Calculated properties

rock-salt NiO, (001)-plane biaxial strain: +1.2% / rigid-ion Morse (force field) (remark: not the ground state) / V/N: 9 Å³/atom [experiment: unstrained NiO (Fm-3m): volume 9.08 Å³/atom (diffraction)]
T2-V5B2Si, (100)-plane biaxial strain: +0.8% / DFT-r2SCAN / unit-cell parameter c: 10.79 Å / calculated density: 5.626 g/cc / average nearest-neighbor distance ⟨d_NN⟩: 2.178 Å / shortest Si nearest-neighbour distance: 2.462 Å / maximum first-shell bond length around silicon: 2.698 Å / strain component in the direction normal to (100): -0.346 % [experiment: unstrained V5B2Si (T2, I4/mcm): a = 5.81, c = 10.79 Å (X-ray powder diffraction)]
AgMo (Pm-3m) / PW91 / E_f: 1.0 eV/atom
Ag7Li (Fm-3m), shear strain of +4.5% between the [001] and [110] directions / DFT (LDA) / average nearest-neighbor distance ⟨d_NN⟩: 2.770 Å / shortest Ag nearest-neighbour distance: 2.770 Å / maximum first-shell bond length around silver: 2.860 Å
Mg2Cd2S3Se (P3m1) / MACE-MPA-0 (machine-learned potential) (remark: without LO-TO splitting) / highest Γ-point phonon frequency: 342 cm^-1
TiS2, 2D sheet / DFT-HSE06 / electron affinity χ: 5.4 eV
Cd5S3Se2 (R3m), +2% biaxial strain in the (0001) plane / Stillinger-Weber (force field) / E_strained − E_unstrained: 7.998 meV atom⁻¹ / avg. in-plane stress (+ = tension): 2.405 GPa
RuTiBa2O6 (P4/mmm) / DFT-PBE / V/N: 13 Å³/atom
CoAg (Pm-3m) / DFT-PBE (remark: without LO-TO splitting) / highest Γ-point phonon frequency: 209 cm^-1
Pb2Cd2PtAu (F222) / DFT-PBE (remark: doubtful) / DOS near E_F (about ±0.2 eV): 0.494 states/eV per atom
Ti3SrBa2O9 (P4mm), (100)-plane biaxial strain: +1.5% / rigid-ion Morse (force field) (remark: doubtful) / E_strained − E_unstrained: 3.686 meV atom⁻¹ / avg. in-plane stress (+ = tension): 3.061 GPa
berlinite AlPO4 (P3221), at 20 GPa / DFT-PBE / electron effective mass: 0.46 m₀
Mo2SSe2Te (Cm) / PET-OMAD-S+D3(BJ) (machine-learned potential) (remark: without LO-TO splitting) / highest Γ-point phonon frequency: 417 cm^-1
CSi4 (R3m) / DFT-PBE / DOS near E_F (about ±0.2 eV): 0.157 states/eV per atom
NiS (Fm-3m), (001)-plane biaxial strain: +0.5% / CHGNet 0.3.0 (machine-learned potential) / V/N: 13 Å³/atom [experiment: unstrained NiS (R3m): volume 13.96 Å³/atom (diffraction)]
K2NiF4-type SnSr2O4 (I4/mmm), (100)-plane biaxial strain: +2.4% / rigid-ion Morse (force field) / E_strained − E_unstrained: 11.93 meV atom⁻¹ / avg. in-plane stress (+ = tension): 5.037 GPa
InI (Cmcm) / DFT-PBE / calculated energy gap: 1.4 eV
CoRh (P-6m2) / DFT-PBEsol / total magnetic moment per atom: 1.2 μB per atom
SnSi2Ge3 (Imm2), -3% uniaxial strain along [010] / MACE-MPA-0 (machine-learned potential) / E_strained − E_unstrained: 6.086 meV atom⁻¹ / σ_uniaxial (tensile > 0): -2.721 GPa
BiSbO4 (Cmmm), (001)-plane biaxial strain: -0.8% / r2SCAN+SOC / electron effective mass: 0.37 m₀
LuAlO3 (Cm) / DFT-PBE / E_f: -3.3 eV/atom
MoSSe (P-6m2), uniaxial [1-100] strain of -2.4% / GW (G0W0@PBEsol) / calculated minimum direct band gap: 1.508 eV
ZrTiGe2 (R-3m), -0.8% uniaxial strain along [0001] / rev-vdW-DF2 (remark: doubtful) / ⟨v_F⟩: 3.735 10⁵ m/s
Co6TiSi2Ge4 (P-6m2) / optB88-vdW / V/N: 13 Å³/atom
Sn2SSe3 (P3m1) / rev-vdW-DF2 / V/N: 26 Å³/atom
Sc3C2Br (P-3m1) / DFT-r2SCAN / V/N: 16 Å³/atom
TaNb2C3 (P-6m2) / PET-OMat-S (machine-learned potential) (remark: without LO-TO splitting) / highest Γ-point phonon frequency: 621 cm^-1
TiZr2TaSe8 (C2/m), +0.75% biaxial strain in the (100) plane / DFT-PBEsol / calculated energy gap: 0.0 eV
AgRbO (I4/mmm), I-4m2 starting geometry / DFT-r2SCAN / relative energy E_rel (reference: I4/mmm structure): 0.00 meV atom⁻¹
B2 ZnAu (Pm-3m) / DFT-r2SCAN / DOS near E_F (about ±0.2 eV): 0.229 states/eV per atom / ⟨v_F⟩: 15.28 10⁵ m/s
Al2Mo3Ti3C4 (P-3m1) / DFT-PBEsol / V/N: 12 Å³/atom
AgNiSi4 (P4/mmm), (001)-plane biaxial strain: -2% / DFT-PBEsol / V/N: 15 Å³/atom